[PET-OMAD-S (machine-learned potential)] trigonal tellurium (P3₁21, #152), +2.25% uniaxial strain along [1-100]: cell volume per atom = 31.9 Å³ per atom [experiment: unstrained Te (P3121): volume = 33.99 Å³/atom (diffraction)]
[DFT (PBEsol)] CsKHfF₆ (cesium potassium hafnium fluoride) (P3m1, #156), +2.4% biaxial strain in the (0001) plane: cell volume per atom = 18.3 Å³ per atom
[PBEsol+D3(BJ)] tin(II) oxide (Pmn2₁, #31) (remark: doubtful: it relaxed to a cell whose proportions differ from the given one's by over 8%): cell volume per atom = 16.3 Å³ per atom [experiment: SnO (P4/nmm): volume = 18.13 Å³/atom (296 K, diffraction)]
[PET-OMat-S (machine-learned potential)] HfTaVC2 (R3m): cell volume per atom = 12.6 Å³ per atom
[WC] InBN₂ (R3m, #160): cell volume per atom = 10.4 Å³ per atom
[WC] manganese monoselenide (P6₃/mmc, #194): cell volume per atom = 18.6 Å³ per atom [experiment: MnSe (P63mc): volume = 24.70 Å³/atom (diffraction)]
[DFT (PBEsol)] BeCd2Se2Te (P3m1): cell volume per atom = 26.0 Å³ per atom
[DFT (PBEsol)] Sc₂Ti₂O₇ (scandium titanium oxide) (C2/m, #12): cell volume per atom = 13.0 Å³ per atom
[SevenNet-l3i5 (machine-learned potential)] MnFe2Pt4Ni5 (Pmmm): cell volume per atom = 13.0 Å³ per atom
[DFT (PBEsol)] Hf₃Cr₃C₄ (hafnium chromium carbide) (P3m1, #156): cell volume per atom = 12.1 Å³ per atom
[MACE-MPA-0 (machine-learned potential)] Mg-Lu-Pd-Zn compound MgLu₄Pd₂Zn (R-3m, #166), +1.2% biaxial strain in the (0001) plane: cell volume per atom = 22.0 Å³ per atom
[DFT (PBEsol)] CuPt-ordered In₂SbAs (R3m, #160), -2.4% biaxial strain in the (0001) plane: cell volume per atom = 30.4 Å³ per atom
[WC] TaNbP₂ (tantalum niobium phosphide) (Imm2, #44): cell volume per atom = 15.6 Å³ per atom
[PET-OMAD-S (machine-learned potential)] ZrHfCN (P3m1, #156): cell volume per atom = 12.0 Å³ per atom
[DFT (PBE)] Pb₂GeSe₃ (P-3m1, #164), -0.5% biaxial strain in the (10-10) plane: cell volume per atom = 27.5 Å³ per atom
[PW91] monoclinic HfO2 (P21/c): cell volume per atom = 11.7 Å³ per atom [experiment: volume = 11.53 Å³/atom (diffraction)]